Computed values

1. Si4GeC3 in P-43m, neutral Ge vacancy (VGe), 32-atom cell: DFT (PBE) avg. 1NN radial relaxation around the defect (+ outward, − inward) -0.119 Å, maximum atomic displacement in the host lattice 0.119 Å
2. Sb4Se3Te3, S substituting for Te (site 3 of 3) in a sheet, 1 in 6: HSE06@PBE (remark: doubtful) electron affinity 4.5 eV
3. MgCd2O3 in Cm: r2SCAN meta-GGA theoretical density 5.551 g/cc, mean NN distance 2.062 Å, lattice constant a 12.81 Å, lattice parameter b 3.462 Å, cell parameter along the c axis 8.296 Å, ∠(a, c) of the conventional cell 104.9 deg
4. NiAs-type chromium antimonide, (10-10) facet, 3.4 Å film: PET-OMat-S (machine-learned potential) surface energy γ 0.9 J/m²
5. hexagonal close-packed metallic rhodium, (0001) facet, 8.8 Å film: DFT (PBE) electron work function 5.2 eV [experiment: Rh (Fm-3m): work function 4.98 eV (thermionic)]
6. PdNiSi2 in P21/m, (010) surface, 10.2 Å film: DFT (PBEsol) surface energy γ 1.8 J/m²
7. tantalum(V) oxide in Cmmm, neutral O vacancy (VO) (site 1 of 3), 28-atom cell, Ta-rich: DFT (PBEsol) formation energy 1.9 eV
8. antifluorite diiridium phosphide, (111) facet, 6.5 Å film: DFT (PBE) surface energy γ 1.8 J/m²
9. LiMgAs in P4/nmm, (100) facet, 5.9 Å film: PBE+D3(BJ) electron work function 3.8 eV
10. AuCuSn2 in P312, Ag substituting for Cu (site 1 of 3), 11.1% Ag: DFT (PBEsol) density of states within about 0.4 eV of the Fermi energy 0.356 states/eV per atom
11. TaNbC2 in P-6m2, (11-20) surface, 5.5 Å film: PET-OMAD-S (machine-learned potential) surface energy γ 2.2 J/m²
12. Bi2Ta3NbGe4Sb2 in I4mm: PET-OMat-S (machine-learned potential) formation enthalpy -0.1 eV atom⁻¹
13. TiW in Cmmm: PET-OMAD-S (machine-learned potential) mean atomic volume 16 Å³ per atom
14. TiMoS4 in P-6m2: TPSS density of states within about 0.4 eV of the Fermi energy 0.210 states/eV per atom
15. MgPtO2 in R-3m, neutral Pt vacancy, 28-atom cell, from the pure elements: DFT (PBEsol) (remark: doubtful: it includes the strain energy of another functional's geometry) formation energy 4.1 eV
16. WMoTe4 in Pmma, freestanding sheet, 2 layers: LDA (VWN) (remark: doubtful) harmonic mean of the directional hole effective masses 0.549 m₀
17. hexagonal sodium bismuthide in P63/mmc, neutral Na vacancy (VNa) (11-fold site), 24-atom cell: PBEsol+D3 (remark: doubtful) cell spin magnetic moment 0.320 μ_B, largest single-site spin moment (m_max) 0.051 μ_B
18. PtNiGeSi in Pmn21: MACE-MPA-0 (machine-learned potential) K0 150 GPa
19. Cr4Fe3RuN2 in I4/mmm: MACE-MPA-0 (machine-learned potential) mean atomic volume 11 Å³ per atom
20. rocksalt strontium telluride, (110) facet, 4.8 Å film: HSE06+D3(BJ) calculated minimum vertical band gap 2.964 eV [experiment: bulk SrTe (Fm-3m): smallest direct gap 3.6 eV (optical spectroscopy)]
21. Re2AlB2 in Cmmm, (110) surface, 8.8 Å film: DFT-LDA surface energy γ 3.2 J/m²
22. beta-hafnium nitride bromide, freestanding sheet, 2 layers: PBE+D3(BJ) calculated minimum vertical band gap 2.413 eV
23. Sn3Hf3S6Te4Se2 in P3: r2SCAN meta-GGA (remark: doubtful: it includes the strain energy of another functional's geometry) formation enthalpy -0.9 eV atom⁻¹
24. barium hexaboride in R-3m, neutral B vacancy (VB), under +3% of biaxial strain in the (111) plane, 28-atom cell, Ba-rich: revPBE (remark: doubtful: it includes the strain energy of another functional's geometry) formation energy 4.0 eV